{"compound": "monoclinic Ca2ZrSnN4", "space_group": "P2/m, monoclinic", "system": "pressurized to 4 GPa", "method": "GW (G0W0@r2SCAN)", "theoretical energy gap [eV]": 2.2}
{"compound": "Bi2P2Te4I3Br", "space_group": "Cm", "method": "evGW@r2SCAN", "theoretical energy gap [eV]": 1.2}
{"compound": "orthorhombic Cu2HgSnSe2Te2", "space_group": "Fmm2, orthorhombic", "system": "+1% uniaxial strain parallel to [010]", "method": "v2-sregTM", "theoretical energy gap [eV]": 0.0}
{"compound": "cubic CdSrMgMoO6", "space_group": "F-43m, cubic", "method": "HSE06", "theoretical energy gap [eV]": 1.9}
{"compound": "orthorhombic Ga2AsSb", "space_group": "Pmm2, orthorhombic", "method": "M06-SX", "theoretical energy gap [eV]": 0.6, "expt.": "GaAs0.5Sb0.5 (alloy, F-43m): band gap 0.81 eV"}
{"compound": "orthorhombic CuSbS", "space_group": "Pnma, orthorhombic", "system": "lattice parameters set to CuSbSe values", "method": "HSE06", "theoretical energy gap [eV]": 0.8}
{"compound": "Cd3HgZn2Te6", "space_group": "Cm", "method": "mTASK", "theoretical energy gap [eV]": 1.5}
{"compound": "PoGa2S4", "space_group": "I4/m", "system": "+2.4% biaxial strain in the (001) plane", "method": "r²SCAN", "theoretical energy gap [eV]": 2.1}
{"compound": "orthorhombic Pb2Mg2S3Se", "space_group": "Pmm2, orthorhombic", "method": "GW (G0W0@r2SCAN)", "theoretical energy gap [eV]": 1.7}
{"compound": "orthorhombic Hf2Al", "space_group": "Amm2, orthorhombic", "method": "HISS", "theoretical energy gap [eV]": 0.0}
{"compound": "stannite-type silver zinc tin sulfide", "system": "+1.5% biaxial strain in (001), no Poisson relaxation", "method": "GW (G0W0@r2SCAN)", "theoretical energy gap [eV]": 1.3}
{"compound": "tetragonal magnesium selenide", "space_group": "P4/nmm, tetragonal", "method": "M05-2X", "theoretical energy gap [eV]": 5.4, "expt.": "MgSe (zinc blende, F-43m): band gap 4.05 eV (300 K)"}
{"compound": "trigonal Re2MoS5Te", "space_group": "P3m1, trigonal", "method": "HISS", "theoretical energy gap [eV]": 0.0}
{"compound": "Al3AsSb2", "space_group": "I-4m2", "system": "-3% uniaxial strain along [001]", "method": "r2SCAN+rVV10", "theoretical energy gap [eV]": 1.2}
{"compound": "cubic BaLa2S4", "space_group": "Fd-3m, cubic", "method": "ωB97X", "theoretical energy gap [eV]": 8.0}
{"compound": "orthorhombic SnCdSeTe", "space_group": "Pmn2_1, orthorhombic", "method": "HSE06", "theoretical energy gap [eV]": 0.0}
{"compound": "tetragonal BaCu2As2", "space_group": "P4/nmm, tetragonal", "system": "lattice parameters set to BaCu2Sb2 values", "method": "HISS", "theoretical energy gap [eV]": 0.0}
{"compound": "NiAs-type AuSn", "system": "+1% uniaxial strain parallel to [11-20]", "method": "r²SCAN", "theoretical energy gap [eV]": 0.0, "expt.": "unstrained AuSn (B8_1, P63/mmc): band gap 0 eV (a metal, no gap)"}
{"compound": "AlGaNP", "space_group": "P1", "system": "+2.25% uniaxial strain along [100]", "method": "PBEsol", "theoretical energy gap [eV]": 0.0}
{"compound": "Fr4BiAsP4", "space_group": "Fmm2", "method": "PBEsol", "theoretical energy gap [eV]": 0.4}
{"compound": "rhombohedral Pb4CdSTe4", "space_group": "R-3m, rhombohedral", "system": "pressurized to 8 GPa", "method": "PBEsol", "remark": "doubtful: the gap is so narrow that the bands may be crossed or inverted", "theoretical energy gap [eV]": 0.1}
{"compound": "tetragonal NaLi2AuI4", "space_group": "I-42m, tetragonal", "method": "DD-RSH-CAM", "theoretical energy gap [eV]": 4.8}
{"compound": "monoclinic Mo3Cu", "space_group": "P2/m, monoclinic", "method": "HSE06", "theoretical energy gap [eV]": 0.0}
{"compound": "rhombohedral KAg2YCl6", "space_group": "R-3, rhombohedral", "method": "evGW@r2SCAN", "theoretical energy gap [eV]": 6.5}
{"compound": "Al2SiO5", "space_group": "Cmcm", "method": "r2SCAN+D3(BJ)", "theoretical energy gap [eV]": 6.7, "expt.": "Al2SiO5 (Pnma): band gap 9.1 eV (single crystal, XPS valence edge plus core-level electron energy loss onset)"}
{"compound": "trigonal Pb5SnS5Te", "space_group": "P3m1, trigonal", "method": "r²SCAN", "theoretical energy gap [eV]": 0.4}
{"compound": "CsTiO6Br", "space_group": "P312", "system": "on the lattice of CsTiO6I", "method": "r²SCAN", "theoretical energy gap [eV]": 1.3}
{"compound": "ZnO", "space_group": "R3m", "method": "PBEsol", "theoretical energy gap [eV]": 0.7, "expt.": "ZnO (wurtzite, P63mc): band gap 3.2 eV"}
{"compound": "hexagonal MoVP", "space_group": "P-62m, hexagonal", "method": "HSE06", "theoretical energy gap [eV]": 0.0}
{"compound": "rhombohedral MgZn4S3Se2", "space_group": "R3m, rhombohedral", "system": "+3.6% uniaxial strain parallel to [1-100]", "method": "evGW0@PBEsol", "theoretical energy gap [eV]": 2.8}
{"compound": "trigonal Sc3Zn2Ga", "space_group": "P-3m1, trigonal", "system": "ε_biax = -1.6% in the (0001) plane", "method": "PBEsol", "theoretical energy gap [eV]": 0.0}
{"compound": "tetragonal BaGeF4", "space_group": "P4/mmm, tetragonal", "method": "LDA", "theoretical energy gap [eV]": 3.1}